Computed values

| Formula | Space group | System | lab value | Functional | Remark | Result |
|---|---|---|---|---|---|---|
| monoclinic SrMg$_2$As$_2$ | #12 | - | - | DFT-PBEsol | - | bulk modulus 51 GPa |
| tetragonal NbAg$_2$Au | #139 | - | - | DFT-PBEsol | - | lowest optical phonon at the zone centre (negative if imaginary) 112.9 cm⁻¹ |
| tetragonal MgAg$_2$SiS$_4$ | #82 | - | - | DFT-PBEsol | - | elastic constant C13 59.15 GPa; elastic constant C33 82.51 GPa; elastic constant C44 21.28 GPa; Poisson's ratio (Hill average) 0.378; longitudinal speed of sound in a polycrystal 4.822 km/s; transverse speed of sound in a polycrystal 2.133 km/s |
| tetragonal CoPt$_7$ | #139 | - | - | DFT-PBEsol | - | volume 14.6 Å³/atom |
| trigonal Hg$_3$Zn$_3$S$_2$Te$_4$ | #156 | - | - | DFT-r2SCAN | without LO-TO splitting | highest zone-center phonon frequency 309 cm-1 |
| trigonal Hf$_2$Ti$_3$NbN$_6$ | #164 | - | - | DFT-r2SCAN | - | density of states within about 0.4 eV of the Fermi level 0.405 states/eV per atom |
| cubic Mn$_3$Ni | #221 | - | - | MEAM (force field) | - | volume 12.1 Å³/atom |
| Mo2PtNi | Pmmm | - | - | BEEF-vdW | - | volume 14.5 Å³/atom |
| Pb2HfTiO6 | Imm2 | at 8 GPa | - | HISS+SOC | - | computed band gap 3.40 eV |
| Hf2GeS4Se2 | Cm | -1% uniaxial strain along [010] | - | rVV10 | without LO-TO splitting | highest zone-center phonon frequency 342 cm-1 |
| orthorhombic ordered ZnS$_{0.2}$Se$_{0.6}$Te$_{0.2}$ | #44 | - | - | PET-OMat-S (machine-learned potential) | - | bulk modulus 55 GPa |
| SrLi2S2 | P-3m1 | - | - | DD-r2SCANH | - | computed smallest direct gap 5.711 eV |
| monoclinic ordered PbSe$_{1.25}$S$_{0.75}$ | #8 | - | - | DFT-r2SCAN | - | density of states within about 0.4 eV of the Fermi level 0.505 states/eV per atom; highest zone-centre vibration of the computed cell 250.2 cm⁻¹; energy of mixing from PbS2 and PbSe2 in the Fd-3m structure 1.341 meV/atom |
| tetragonal ordered NaBr$_{0.5}$Cl$_{0.5}$ | #123 | 3 + 3 superlattice | - | AM05 | - | volume 25.3 Å³/atom |
| TiAuIn2 | P4/mmm | - | - | PBEsol+DMFT | - | computed band gap 0.00 eV |
| triclinic Ca$_4$Sn$_6$AlZn | #1 | - | - | PET-OMat-S (machine-learned potential) | - | transverse speed of sound in a polycrystal 1.639 km/s; elastic Debye temperature 183.0 K |
| trigonal Sn$_2$HfS$_3$Se$_3$ | #156 | - | - | HSE06+D3(BJ) | - | formation energy -0.91 eV/atom |
| RuPdAs | F-43m | - | - | PBEsol+SOC | - | density of states within about 0.2 eV of the Fermi level 0.474 states/eV per atom |
| YPtAl | P-62m | - | - | DFT-PBEsol | - | lowest optical phonon at the zone centre (negative if imaginary) 83.13 cm⁻¹; resistivity from phonons at 300 K (in the basal plane) 77.61 μΩ cm; resistivity from phonons at 300 K (along c) 24.46 μΩ cm; electron-phonon coupling constant λ 0.510; electrons' mean free path at 300 K 3.851 nm |
| orthorhombic SrZnInAl$_2$ | #44 | - | - | N12 | - | computed band gap 0.00 eV |
| CaSn2Se3 | Immm | - | - | AM05 | - | computed smallest direct gap 0.682 eV |
| monoclinic Sc$_2$SbAsSe$_6$ | #6 | - | - | PET-OMat-S (machine-learned potential) | - | volume 26.5 Å³/atom |
| tetragonal TiIr$_2$Ga | #123 | - | - | DFT-HSE06 | - | density of states within about 0.2 eV of the Fermi level 0.260 states/eV per atom; mean Fermi velocity 8.449 10⁵ m/s |
| monoclinic B$_4$N$_3$P | #8 | -1.5% biaxial strain in the (001) plane | - | GW (G0W0@r2SCAN) | - | computed band gap 1.73 eV |
| tetragonal Sc$_4$Ga$_2$N | #139 | on the lattice of Y4Ga2N | - | vdW-DF2 | - | density of states within about 0.2 eV of the Fermi level 0.722 states/eV per atom |
| zinc-blende ZnS | #216 | +2% uniaxial strain along [001], other dimensions held | unstrained ZnS (F-43m): highest zone-centre phonon 277 cm⁻¹ (Raman scattering at room temperature) | DFT-PBEsol | without LO-TO splitting | highest zone-center phonon frequency 271 cm-1 |
| tetragonal TiRhAg$_2$ | #139 | - | - | DFT-PBEsol | without LO-TO splitting | highest zone-center phonon frequency 232 cm-1 |
| hcp gold | - | - | Au (Fm-3m): plasma energy 9.03 eV (Drude fit by eye to infrared optical constants), plasma energy 8.9 eV (Drude fit with constant interband permittivity), plasma energy 8.6 eV (Drude fit to optical data) | DFT-r2SCAN | - | density of states within about 0.4 eV of the Fermi level 0.278 states/eV per atom; Drude plasma energy (mean over directions) 9.089 eV; Drude plasma energy (in the basal plane) 9.136 eV; Drude plasma energy (along c) 8.995 eV; resistivity times mean free path, ρλ (mean over directions) 8.460 10⁻¹⁶ Ω m²; resistivity times mean free path, ρλ (in the basal plane) 8.241 10⁻¹⁶ Ω m² |
| LiAgIn2Se3Te | P1 | - | - | vdW-DF-cx | - | hole mass (harmonic mean over directions) 0.268 m_e |
| tetragonal Ag$_2$ScInS$_4$ | #82 | +3.6% shear strain between [001] and [100] | - | r2SCAN+D3(BJ) | - | energy relative to the unstrained cell 1.401 meV/atom; shear stress 0.526 GPa |
| monoclinic ordered Mg$_{0.5}$Cd$_{0.5}$Te$_{0.25}$S$_{0.75}$ | #6 | - | - | DFT-r2SCAN | - | static dielectric constant 7.6 |
| tetragonal GaB$_4$P$_4$Sb | #82 | - | - | MS-B86bl | - | mean electron effective mass 0.31 m_e |